Calculated properties

ScYAl2O6 in P4/mmm, no. 123; r²SCAN (remark: doubtful: it includes the strain energy of another functional's geometry); formation energy from the elements -3.3 eV per atom
titanium carbide (TiC) in P-6m2, no. 187; revPBE (remark: doubtful: it includes the strain energy of another functional's geometry); formation energy from the elements -0.2 eV per atom [experimental value: TiC (NaCl type, Fm-3m): formation enthalpy -185 kJ/mol (298 K)]
HfTiN2 in P3m1; MACE-MPA-0 (machine-learned potential); formation energy from the elements -1.8 eV per atom
ZrRuC in P-62m; r²SCAN (remark: doubtful: it includes the strain energy of another functional's geometry); formation energy from the elements -0.4 eV per atom
Sr2TiN2I2 in I4/mmm; GGA-PBE; formation energy from the elements -1.4 eV per atom
MgCdGe2O6 in R3; SevenNet-l3i5+D3(BJ) (machine-learned potential); formation energy from the elements -1.9 eV per atom
chromium phosphide (CrP) in P63/mmc, no. 194; GGA-PBE; formation energy from the elements -0.5 eV per atom [experimental value: CrP (Pnma): formation enthalpy -124.2 kJ/mol (298.15 K, chemical vapour transport equilibria)]
L12 PdPt3; GGA-PBE; formation energy from the elements 0.0 eV per atom
AuSbS2 in R3m, no. 160; GGA-PBEsol; formation energy from the elements 0.0 eV per atom
platinum silicide (PtSi) in P213, no. 198; GGA-PBEsol; formation energy from the elements -0.5 eV per atom [experimental value: PtSi (Pnma): formation enthalpy -120 kJ/mol (298.15 K)]
KGaHg2 in F-43m, no. 216; SCAN; formation energy from the elements 0.0 eV per atom
InBe4Au3 in R3; r²SCAN; formation energy from the elements 0.0 eV per atom
Li2PbSn in P4/mmm, no. 123; PET-OMAD-S (machine-learned potential); formation energy from the elements -0.3 eV per atom
Ni3Ga in Pm-3m; r²SCAN (remark: doubtful: it includes the strain energy of another functional's geometry); formation energy from the elements -0.3 eV per atom
W4S5Se3 in P3m1, no. 156; PBE+D3(BJ); formation energy from the elements -0.8 eV per atom
InCoTeSe in P3m1, no. 156; PET-OMat-S (machine-learned potential); formation energy from the elements -0.2 eV per atom